PBEsol run on TeSe3 (P4/mmm), +1.6% uniaxial deformation along [001] (remark: without LO-TO splitting) finished: highest optical phonon frequency at Γ = 171 cm⁻¹
PBEsol run on B2 YZn (Pm-3m), +2% biaxial strain in the (111) plane (remark: without LO-TO splitting) finished: highest optical phonon frequency at Γ = 152 cm⁻¹
PBE run on Al2NP (P3m1), under an applied pressure of 5 GPa (remark: without LO-TO splitting) finished: highest optical phonon frequency at Γ = 736 cm⁻¹
MACE-MPA-0 (machine-learned potential) run on SnSiO3 (R-3) (remark: without LO-TO splitting) finished: highest optical phonon frequency at Γ = 742 cm⁻¹
MEAM (force field) run on B2 AlPd (Pm-3m), -1.6% uniaxial strain along [110] (remark: without LO-TO splitting) finished: highest optical phonon frequency at Γ = 266 cm⁻¹
MACE-MPA-0 (machine-learned potential) run on TiNbGe2Si2 (C2) (remark: without LO-TO splitting) finished: highest optical phonon frequency at Γ = 352 cm⁻¹
PET-MAD-S 1.6+D3(BJ) (machine-learned potential) run on HfPdSi (Pnma), under an applied pressure of 10 GPa (remark: without LO-TO splitting) finished: highest optical phonon frequency at Γ = 405 cm⁻¹
MACE-MPA-0+D3(BJ) (machine-learned potential) run on MgZnSe2 (P3m1) (remark: without LO-TO splitting) finished: highest optical phonon frequency at Γ = 289 cm⁻¹
MACE-MPA-0 (machine-learned potential) run on HfSi4C3Ge2 (I-4m2) (remark: without LO-TO splitting) finished: highest optical phonon frequency at Γ = 625 cm⁻¹
MACE-MPA-0 (machine-learned potential) run on Ta5TiN3 (Cm) (remark: without LO-TO splitting) finished: highest optical phonon frequency at Γ = 572 cm⁻¹
SevenNet-0 (machine-learned potential) run on BaSrRu2O6 (P4/mmm) (remark: without LO-TO splitting) finished: highest optical phonon frequency at Γ = 548 cm⁻¹
PBEsol run on PtCu (P4/mmm), at 12 GPa (remark: without LO-TO splitting) finished: highest optical phonon frequency at Γ = 268 cm⁻¹
SevenNet-0 (machine-learned potential) run on CuMnS2 (R-3m) (remark: not the ground state; without LO-TO splitting) finished: highest optical phonon frequency at Γ = 237 cm⁻¹
PBE run on NaInO2 (R-3m), (0001) plane strained biaxially by +2.4% (remark: without LO-TO splitting) finished: highest optical phonon frequency at Γ = 440 cm⁻¹
r2SCAN run on FeB-type TiSi (Pnma), -1.5% uniaxial deformation along [010] (remark: without LO-TO splitting) finished: highest optical phonon frequency at Γ = 474 cm⁻¹
PBE run on Pb2SnTiO6 (P4/mmm) (remark: without LO-TO splitting) finished: highest optical phonon frequency at Γ = 697 cm⁻¹
PET-MAD-S 1.6 (machine-learned potential) run on Sb2SeTe2, 2D slab (remark: without LO-TO splitting) finished: highest optical phonon frequency at Γ = 190 cm⁻¹
revPBE run on rocksalt ScN (remark: without LO-TO splitting) finished: highest optical phonon frequency at Γ = 273 cm⁻¹; vs lab value: ScN (Fm-3m): highest zone-centre phonon = 340.7 cm⁻¹ (film, spectroscopic ellipsometry)
PBEsol run on TaOs2Al (Fm-3m) (remark: without LO-TO splitting) finished: highest optical phonon frequency at Γ = 311 cm⁻¹
PBEsol run on ZnO, -0.75% uniaxial deformation along [11-20] (remark: without LO-TO splitting) finished: highest optical phonon frequency at Γ = 532 cm⁻¹; vs lab value: ZnO (P63mc): highest zone-centre phonon = 552 cm⁻¹ (the silent B1 mode, at 10 K, by inelastic neutron scattering, on a single crystal)
LAK run on MoS2, 2D slab, biaxially strained in plane by +2% (remark: doubtful: the differences between the cells may be largely numerical noise or rounding; without LO-TO splitting) finished: highest optical phonon frequency at Γ = 454 cm⁻¹
PET-MAD-S 1.6 (machine-learned potential) run on GaVO4 (Pmc2_1) (remark: without LO-TO splitting) finished: highest optical phonon frequency at Γ = 831 cm⁻¹
PET-OMat-S+D3(BJ) (machine-learned potential) run on Hf2TiS3Se3, sheet, +3% biaxial strain in its plane (remark: without LO-TO splitting) finished: highest optical phonon frequency at Γ = 303 cm⁻¹
PBE run on hexagonal CsMgCl3 (P6_3/mmc), -0.75% uniaxial deformation along [0001] (remark: without LO-TO splitting) finished: highest optical phonon frequency at Γ = 366 cm⁻¹